Calculated properties

InAlGa2AsP3 (space group Cm, No. 8) by DFT (LDA) → average volume per atom 21.5 Å³ per atom
marcasite-type nickel diarsenide, (001) in-plane biaxial strain of +2.4% by rev-vdW-DF2 → average volume per atom 17.2 Å³ per atom [experimental value: unstrained NiAs2 (Pnnm): volume 16.29 Å³/atom (diffraction)]
4H-zinc(II) sulfide by SevenNet-l3i5 (machine-learned potential) → average volume per atom 20.3 Å³ per atom [experimental value: volume 19.81 Å³/atom (4-layer polytype, diffraction)]
Cd2SSe (space group R3m, No. 160) by DFT (LDA) → compression modulus 63 GPa
Ni5Fe2Cu3 (space group P4/mmm, No. 123) by DFT-PBEsol → average DOS within approximately ±0.2 eV of the Fermi level 1.049 states/eV per atom, DOS spin polarization near EF -56.99 %, largest atomic spin magnetic moment 2.847 Bohr magnetons
VTaSiGe (space group Pmm2, No. 25) by BLYP → average DOS within approximately ±0.2 eV of the Fermi level 0.549 states/eV per atom
fluorite silicon dioxide, 8 GPa by DFT-PBE → average volume per atom 7.9 Å³ per atom [experimental value: SiO2 (P3221) at ambient pressure: volume 12.55 Å³/atom (diffraction)]
calcite-type vanadium(III) borate (space group R-3c, No. 167) by DFT-r2SCAN → magnetic moment per atom 0.40 Bohr magnetons per atom [experimental value: net moment 0.362 μB/atom (from static magnetisation)]
Pb5STe4 (space group I4/mmm), +2% biaxial strain in the (001) plane by DFT-PBEsol → lattice strain Δd/d0 of the (001) planes -0.227 %
Pb2CO2 (space group I-4m2, No. 119) by PBE+D3(BJ) → volumetric mass density 9.284 g cm⁻³, mean NN distance 2.159 Å, a-axis length 3.676 Å, lattice constant c 12.14 Å, ⟨dNN⟩ (Pb site, 4-fold coordination) 2.199 Å
PbGeO4 (space group I4_1md, No. 109) by MACE-MPA-0 (machine-learned potential) → average volume per atom 12.3 Å³ per atom
NaAuTe4 (space group P2/c, No. 13), 2 GPa by DFT-PBE → average volume per atom 30.6 Å³ per atom